Calculated properties

DFT-r2SCAN predicts that Al$_7$As$_2$P$_2$Sb$_3$ in I-4m2 has a volume per atom of 25 Å3/atom.

DFT (LDA) gives AlBaCu$_2$ in R-3m a volume per atom of 22 Å3/atom.

EAM (force field) gives Al$_2$CuPdTa$_2$ in C2/m (remark: doubtful: it relaxed to a cell whose proportions differ from the given one's by over 8%) a volume per atom of 16 Å3/atom.

SevenNet-l3i5 (machine-learned potential) gives CaLaNi$_2$Si$_4$ in Amm2 (+3% equibiaxial strain in (100)) a volume per atom of 18 Å3/atom.

vdW-DF-C09 predicts that CsNaHgS2 in I-4m2 has a volume per atom of 27 Å3/atom.

DFT-PBEsol gives As$_3$ClI$_2$Sr$_6$ in C2/m a volume per atom of 33 Å3/atom.

DFT-HSE06 gives Ca$_2$HfN$_4$Nb in P2/m a volume per atom of 12 Å3/atom.

r2SCAN+SOC predicts that stannite Cu$_2$GeHgS$_4$ (+0.5% equibiaxial strain in (110)) has a volume per atom of 20 Å3/atom. As measured, unstrained Cu2GeHgS4 (I-42m) has a volume of 19.84 Å³/atom (diffraction).